In experiments on SrMoO3 (Pm-3m), a = 3.975 Å (perovskite) and the density is 6.127 g/cm³ (cubic perovskite, theoretical density). We ran PBEsol on cubic SrMoO3 (space group Pm-3m) and found that its cell parameter a is 3.948 Å, its crystallographic density D_x is 6.250 g/cc and its mean nearest-neighbor separation is 2.137 Å.
We ran PBE+D3(BJ) on WSeTe (space group No. 187) ((0001) plane strained biaxially by +3%) and found that its strain component in the direction normal to (0001) is -1.200 %.
We ran optB88-vdW on TaNiAl2 (space group No. 139) (pressurized to 4.5 GPa) and found that its density of states N(E) averaged over approximately E_F ± 0.2 eV is 0.824 states/eV per atom and its average v_F is 2.664 10⁵ m/s.
We ran PBE on a freestanding sheet of Ge2SSe (remark: doubtful) and found that its electron band mass is 0.16 mₑ.
We ran SevenNet-0 (machine-learned potential) on BaPdS2 (space group No. 74) and found that its bulk modulus K is 57 GPa.
We ran PET-MAD-S 1.6 (machine-learned potential) on SnGe7 (space group No. 25) and found that its formation enthalpy is 0.05 eV per atom.
In experiments on Pd (Fm-3m), the volume is 14.71 Å³/atom (diffraction). We ran SCAN on Pd and found that its volume is 14.8 A^3/atom.
When Sr2AlNbO6 (space group No. 123) (lattice fixed to that of Sr2ScNbO6) is calculated with TPSS (remark: doubtful), the electron band mass is 0.41 mₑ.
When BaSrZr2O6 (space group No. 63) ((001) plane strained biaxially by -0.8%) is calculated with rigid-ion Morse (force field), the ΔE vs. the undeformed cell is 2.076 meV per atom and the average in-plane stress (σ_xx + σ_yy)/2 (tensile > 0) is -2.878 GPa.
When MgCd2HgS4 (space group No. 38) is calculated with PBE, the bulk modulus K is 53 GPa.
We ran PET-OMat-S (machine-learned potential) on ZrTaN2 (space group No. 164) (remark: without LO-TO splitting) and found that its highest Γ-point phonon frequency is 496 cm⁻¹.
We ran PBE on NbRu3O8 (space group No. 65) (-4.5% strain along [100], no Poisson relaxation) and found that its mean nearest-neighbor separation is 1.935 Å, its minimum first-shell distance around Ru is 1.833 Å and its longest Ru–neighbour distance in the first coordination sphere is 2.034 Å.
When Al4BiAs2Sb (space group No. 160) is calculated with HSE06+D3(BJ), the calculated E_gap is 0.36 eV.
We ran LDA on GeSi5C6 (space group No. 156) (lattice fixed to that of SnSi5C6) and found that its calculated minimum direct band gap is 3.041 eV.
We ran PBE on Ta2AsP (space group Imm2) (+4.5% uniaxial strain along [010], other dimensions held) (remark: doubtful: the average over energy may be far from the value at the Fermi level itself, and can even change the other way) and found that its density of states N(E) averaged over approximately E_F ± 0.2 eV is 0.148 states/eV per atom.
When HfNb5N6 (space group P-6m2) (on the lattice of HfZr5N6) is calculated with rSCAN, the density of states N(E) averaged over approximately E_F ± 0.4 eV is 0.321 states/eV per atom.
We ran r2SCAN on Fe6Co6PtNi (space group P4mm) (+0.5% biaxial strain in the (100) plane) and found that its net magnetic moment μ is 2.15 μB per atom.
We ran PET-OMat-S (machine-learned potential) on SiFe2Al (space group Fm-3m) and found that its volume is 11.0 A^3/atom.
We ran MACE-MPA-0 (machine-learned potential) on Be5CoO6 (space group No. 8) (remark: not the ground state) and found that its volume is 7.9 A^3/atom.
We ran HSE06@PBE on Ca3SnI8 (space group No. 156) (lattice fixed to that of Pb3SnI8) and found that its calculated E_gap is 2.70 eV.
Measurements on Sr2MgWO6 (I4/m) at ambient pressure find an optical gap of 3.6 eV (at room temperature, from the onset of optical absorption). We ran PBEsol on cubic Sr2MgWO6 (pressurized to 2 GPa) and found that its calculated minimum direct band gap is 2.871 eV.
We ran rSCAN on KBaHfNbO6 (space group No. 216) (remark: doubtful: it includes the strain energy of another functional's geometry) and found that its formation enthalpy is -3.23 eV per atom.
We ran PBEsol on Zr3N2O3 (space group No. 63) ([001] axis strained uniaxially by +0.5%) and found that its cell parameter a is 4.024 Å, its b-axis length is 10.58 Å, its lattice parameter c is 10.63 Å, its crystallographic density D_x is 5.131 g/cc, its mean nearest-neighbor separation is 2.096 Å and its minimum first-shell distance around Zr is 2.075 Å.
We ran MACE-MPA-0 (machine-learned potential) on Hf2Fe4InAs (space group R-3m) and found that its second-order elastic constant C44 is 45.48 GPa.
When Y2CoAl8 (space group No. 123) is calculated with PBE, the cell parameter a is 4.216 Å, the lattice parameter c is 11.18 Å, the crystallographic density D_x is 3.784 g/cc, the mean nearest-neighbor separation is 2.750 Å, the minimum first-shell distance around Al is 2.472 Å and the longest Al–neighbour distance in the first coordination sphere is 3.027 Å.
When NiWO4 (P2/c) is measured, a = 4.599, b = 5.661, c = 4.907 Å (powder, on the paper's own axes). When monoclinic NiWO4 ([100] axis strained uniaxially by -2.4%) is calculated with PBE, the cell parameter a is 4.504 Å, the b-axis length is 5.765 Å, the lattice parameter c is 4.990 Å, the crystallographic density D_x is 7.858 g/cc, the mean nearest-neighbor separation is 1.895 Å and the minimum first-shell distance around Ni is 2.034 Å.
When InCu7O4 (space group No. 12) is calculated with PBE, the isotropic aggregate V_S is 1.178 km/s and the Θ_D (elastic) is 163.0 K.
When CdHg4S5 (space group No. 160) is calculated with Stillinger-Weber (force field), the second-order elastic constant C44 is 24.38 GPa.
When SrPbHf2O6 (space group No. 38) (-2.4% strain along [010], no Poisson relaxation) is calculated with PET-OMat-S+D3(BJ) (machine-learned potential), the ΔE vs. the undeformed cell is 7.184 meV per atom and the uniaxial stress (tension positive) is -7.017 GPa.
We ran PET-OMat-S (machine-learned potential) on Li2NiTiS4 (space group No. 10) ([001] axis strained uniaxially by +1%) and found that its volume is 16.0 A^3/atom.
When a freestanding sheet of Ge2PBr (uniaxial ε = -1.2% along the shortest lattice translation) is calculated with PET-OMat-S (machine-learned potential), the ΔE vs. the undeformed cell is 0.742 meV per atom and the uniaxial stress as force per unit width (positive for tension) is -0.926 N/m.
We ran LDA on WMo3N4 (space group Imm2) and found that its volume is 9.8 A^3/atom.